First-principles data

Within r²SCAN, cubic As3 P1 Pu4 (Pm-3m) (under biaxial strain of +0.5% in the (001) plane) is found to have a V/N of 25.5 Å³/atom.
orthorhombic Te (P212121) was studied in r²SCAN+D3(BJ), where its V/N equals 34.0 Å³/atom. In experiments on Te (P3121), the volume is 33.94 Å³/atom (diffraction).
Within r²SCAN, tetragonal Ag1 Hf1 Pd1 (I4mm) (under uniaxial strain of +0.5% in the [110] direction) is found to have a V/N of 17.5 Å³/atom.
orthorhombic Co1 Fe5 Pt6 (Cmmm) (at 10 GPa) was studied in PBEsol+DMFT, where its largest screened d-shell local moment in the paramagnetic phase equals 2.479 μ_B and its largest instantaneous d-electron local moment equals 2.748 μ_B.